Calculated properties

When I4LiO12Pd in P-1 is calculated with r2SCAN+rVV10, the average Bader charge of Li is 0.91 e, the average Bader charge of Pd is 1.40 e, the average Bader charge of I is 2.71 e and the average Bader charge of O is -1.09 e. When Hf3NbZn8 in R3m is calculated with r2SCAN, the V/N is 15.8 Å3/atom. We ran r2SCAN on Ca4IrSn8 in Pmm2 and found that its V/N is 26.8 Å3/atom. As measured, F4V (P21/c) has a volume of 12.83 Å³/atom (diffraction). When F4V in I4/mmm is calculated with r2SCAN+U+rVV10, the V/N is 11.7 Å3/atom. We ran HSE06 on InKO6Si2 in C2/c and found that its theoretical smallest valence-to-conduction band separation at the same k-point is 5.52 eV and its theoretical SOC-corrected band gap is 5.49 eV. When Nb12In3Ga in Pmmm is calculated with r2SCAN, the number of 4d electrons per niobium atom in filled states is 4.3, the normalized first moment of the occupied Nb 4d projected density of states about E_F is -1.79 eV, the number of 5s electrons per indium atom in filled states is 1.0, the normalized first moment of the occupied In 5s projected density of states about E_F is -6.51 eV, the number of 5p electrons per indium atom in filled states is 2.3 and the normalized first moment of the occupied In 5p projected density of states about E_F is -2.61 eV. We ran r2SCAN+rVV10 on Br4In2KTl in P2/m and found that its m_e* (DOS) is 0.48 m_e, its effective DOS N_c (T = 300 K) is 8.3e+18 per cm³, its energy of the next conduction band above the lowest one is 0.23 eV, its hole effective mass is 0.37 m_e, its hole DOS effective mass is 0.53 m_e and its valence band effective density of states N_v at 300 K is 9.8e+18 per cm³. When GeHgK2Se4 in I-42m is calculated with r2SCAN+rVV10, the bulk modulus divided by modulus of rigidity is 1.87, the longitudinal wave speed c_L is 3.00 km s⁻¹, the transverse speed of sound is 1.68 km s⁻¹, the mean sound speed is 1.87 km s⁻¹, the Debye temperature (Θ_D) is 185 K and the minimum lattice contribution to the thermal conductivity is 0.39 W/mK. We ran r2SCAN on CuInNiTi in F-43m and found that its shear modulus G is 52.3 GPa, its elastic modulus is 141 GPa, its Poisson's ratio ν is 0.34, its mass density is 8.23 g cm⁻³, its bulk modulus is 150 GPa and its universal anisotropy is 1.7. We ran r2SCAN+rVV10 on Br8Cu2KOs in P-1 and found that its ΔE_f is -0.57 eV atom⁻¹. We ran r2SCAN on the Mössbauer hyperfine parameters of 119Sn in La2Sn2Zn in C2/m and found that its site-averaged isomer shift δ_IS (CaSnO3 or SnO2 reference) is 1.89 mm/s. We ran r2SCAN on Fe2MnAl in P4/mmm and found that its number of 3d electrons per iron atom in filled states is 6.8, its normalized first moment of the occupied Fe 3d projected density of states about E_F is -2.46 eV, its number of 3d electrons per manganese atom in filled states is 5.8, its normalized first moment of the occupied Mn 3d projected density of states about E_F is -2.28 eV, its number of 3p electrons per aluminum atom in filled states is 2.6 and its normalized first moment of the occupied Al 3p projected density of states about E_F is -3.70 eV. We ran r2SCAN on AlH2Na3O9P2 in C2/m and found that its first-neighbor distance r(H–O) is 0.96 Å, its first-neighbor distance r(P–O) is 1.51 Å, its first-neighbor distance r(Al–O) is 1.86 Å and its first-neighbor distance r(Na–O) is 2.17 Å. When C14H14Cl2Sn in C2/c is calculated with r2SCAN+rVV10, the average Bader charge of Sn is 1.69 e, the average Bader charge of C is -0.08 e, the average Bader charge of H is 0.06 e and the average Bader charge of Cl is -0.64 e. We ran r2SCAN+rVV10 on I6K2Tc in P2_1/c and found that its average Bader charge of K is 0.84 e, its average Bader charge of Tc is 1.04 e and its average Bader charge of I is -0.45 e. When AsCo2Mn in Fm-3m is calculated with r2SCAN, the number of 4p electrons per arsenic atom in filled states is 3.9 and the normalized first moment of the occupied As 4p projected density of states about E_F is -5.78 eV.